Simulation summary

K4WO5 (#79), under biaxial strain of +2% in the (110) plane, other dimensions fixed by DFT (r2SCAN) -> m_e* 0.74 m_e
lithium (Li) (#225) by MEAM (force field) -> volume per atom 21.3 Å^3/atom; vs lab value: volume = 21.35 Å³/atom (diffraction)
Sr2TiNbO6 (Fm-3m) by DFT (LDA) (remark: doubtful: it includes the strain energy of another functional's geometry) -> ΔH_f -3.53 eV atom⁻¹
Sr2HfZrSb4 (#10) by PET-MAD-S 1.6 (machine-learned potential) -> G_H 31.80 GPa, isotropic Young's modulus in the Voigt–Reuss–Hill (VRH) scheme 79.48 GPa, Poisson's ratio from the Hill-averaged bulk and shear moduli 0.249, longitudinal wave velocity of the polycrystalline aggregate 3.849 km/s, transverse acoustic velocity v_T in polycrystalline form 2.224 km/s, elastic Debye temperature θ_D 236.3 K